We ran HSE06 on rhombohedral Lu$_{6}$TeO$_{12}$ (space group R-3, #148) and found that its calculated band gap is 4.7 eV.

When trigonal Cd$_{2}$MgSb$_{2}$ (space group P-3m1, #164) is calculated with sX-LDA, the calculated band gap is 0.0 eV.

Measurements on SnZnCu2Se4 (I-4) at ambient pressure find a band gap of 1.0 eV (direct). When kesterite SnZnCu$_{2}$Se$_{4}$ (space group I-4, #82) (at 1.5 gigapascals) is calculated with HSE06, the calculated band gap is 0.8 eV.

Experimentally, LaC2 (I4/mmm) has a band gap of 0 eV (a metal, no gap). We ran PBEsol on orthorhombic LaC$_{2}$ (space group Fmmm, #69) and found that its calculated band gap is 0.0 eV.

We ran r2SCAN on cubic SnRhZrLi (space group F-43m, #216) (-2.25% equibiaxial strain in (001)) and found that its calculated band gap is 1.5 eV.

We ran HSE06 on tetragonal LiAgSrSi$_{2}$ (space group I-4m2, #119) (cell parameters taken from SrAgCuSi$_{2}$) and found that its calculated band gap is 0.0 eV.

We ran HSE06 on rhombohedral Ni$_{3}$Mo (space group R-3m, #166) (remark: doubtful: the cell isn't fully relaxed) and found that its calculated band gap is 0.0 eV.

We ran HSE06 on orthorhombic Mg$_{5}$SSe$_{4}$ (space group Immm, #71) ([010] axis strained by +3.6%, remaining dimensions unchanged) and found that its calculated band gap is 2.6 eV.